First-principles data

When xenotime-type LuPO$_{4}$ is calculated with HSE06, the computed least direct gap is 8.10 eV. Experimentally, it has an optical gap of 8.6 eV (host exciton creation energy).
We ran r²SCAN on NdEr$_{2}$O$_{3}$Br$_{3}$ [P-3m1] and found that its formation energy is -3.20 eV per atom.
When NiGa [P6/mmm] is calculated with r²SCAN+rVV10, the density is 7.76 g/cm³, the cohesive energy is 4.37 eV/atom and the states at Fermi level is 0.361 per eV per atom.
When Nb$_{2}$Ir$_{2}$SnSb [P-4m2] is calculated with r²SCAN, the formation energy is -0.55 eV per atom.
When pyrite-type MgTe$_{2}$ is calculated with r²SCAN, the electronic permittivity, as AMSET was given it is 8.7, the holes' deformation potential is 1.4 eV, the peak figure of merit with holes at 300 K for an assumed lattice is 1.10, the mobility of holes at 300 K by AMSET along the second-best axis is 53 cm²/(V s), the share of polar phonons in the pure crystal's scattering of holes at 300 K is 94 % and the conductivity with 10¹⁹ holes per cm³ at 300 K by AMSET is 83 S/cm.
We ran PBEsol with the coupling to phonons on La6InAl [P4/mmm] and found that its Sommerfeld coefficient γ is 75.84 mJ/(mol K²).
When RbHIBr [R3m] is calculated with r²SCAN+rVV10, the density is 2.75 g/cm³, the energy above competing phases is 80 meV/atom and the cohesive energy is 2.47 eV/atom.
We ran r²SCAN on α-NaFeO2-type SrHfN$_{2}$ [R-3m] and found that its formation energy is -1.60 eV per atom.